dinickel silicide (Fm$\bar{3}$m) (on the lattice of Pd2Si) was studied in GGA-PBE, where its density of states within about 0.2 eV of the Fermi energy equals 0.867 states/eV per atom, its Fermi-surface average of v$_{F}$ equals 3.867 10⁵ m/s, its stiffness matrix element C11 equals 40.76 GPa, its stiffness matrix element C12 equals 51.46 GPa, its stiffness matrix element C44 equals 34.57 GPa and its largest local spin magnetic moment μ$_{spin}$ equals 0.000 μB.

Hf2Si2SO7 (Cm) was studied in GGA-PBE (remark: doubtful), where its hole effective mass (harmonic mean over directions) equals 1.595 mₑ.

Within r²SCAN, Pb$_{4}$SiGe$_{5}$ (Imm2) is found to have an atomic volume of 29.6 Å³/atom.

Within GGA-PBEsol, Li$_{3}$Ga (Fm$\bar{3}$m) is found to have a density ρ of 2.425 g/cc, an average nearest-neighbor distance of 2.721 Å, a lattice parameter along the a axis of 6.283 Å and a mean distance d$_{avg}$ of the 8 nearest atoms from the Li site of 2.721 Å.

Within SevenNet-l3i5 (machine-learned potential), chromium nitride (I4/mmm) (-0.8% uniaxial strain along [110]) is found to have an atomic volume of 9.0 Å³/atom. In the lab, unstrained CrN (Fm-3m) shows a volume of 8.92 Å³/atom (diffraction).

TaNbC$_{2}$ (R$\bar{3}$m) (-1% biaxial strain in the (0001) plane) was studied in DFT-LDA, where its out-of-plane strain normal to (0001) equals 0.764 %.

Within HSE06@PBE, In2GaAlSb4 (Pmm2) is found to have a theoretical lowest direct bandgap of 0.720 eV.

Within GGA-PBE, TaNbN2 (P3m1) is found to have a density of states within about 0.2 eV of the Fermi energy of 0.249 states/eV per atom and a Fermi-surface average of v$_{F}$ of 3.344 10⁵ m/s.

Within PBE+D3(BJ), WMo2S6 (P3m1) (-1% uniaxial strain along [11-20]) is found to have a hole effective mass (harmonic mean over directions) of 0.702 mₑ, an elastic strain energy of 1.315 meV atom⁻¹ and a σ$_{uniaxial}$ (tensile > 0) of -2.328 GPa.

In$_{3}$I$_{2}$Br (P$\bar{6}$m2) was studied in GGA-PBEsol (remark: doubtful), where its average high-frequency dielectric constant equals 6.409.

Within HSE06@PBE, HfZrGe$_{2}$O$_{8}$ (I$\bar{4}$) (+2.25% biaxial strain in the (100) plane) is found to have a theoretical lowest direct bandgap of 5.997 eV.

In4AlN4As (Imm2) was studied in PET-OMat-S (machine-learned potential) (remark: without LO-TO splitting), where its highest optical phonon frequency at Γ equals 549 1/cm.

Within AM05, molybdenum phosphide (P$\bar{6}$m2) (-2.4% biaxial strain in the (0001) plane) is found to have a density of states within about 0.2 eV of the Fermi energy of 0.348 states/eV per atom and a Fermi-surface average of v$_{F}$ of 6.848 10⁵ m/s.

NaTaSO$_{2}$ (P4/mmm) was studied in r²SCAN, where its atomic volume equals 15.3 Å³/atom.

SnSi$_{4}$Ge$_{5}$ (I$\bar{4}$m2) was studied in GGA-PBE (remark: without LO-TO splitting), where its highest optical phonon frequency at Γ equals 385 1/cm.

Within GGA-PBE, SbNb$_{2}$PO$_{10}$ (Pm) (remark: doubtful) is found to have a hole effective mass (harmonic mean over directions) of 5.459 mₑ.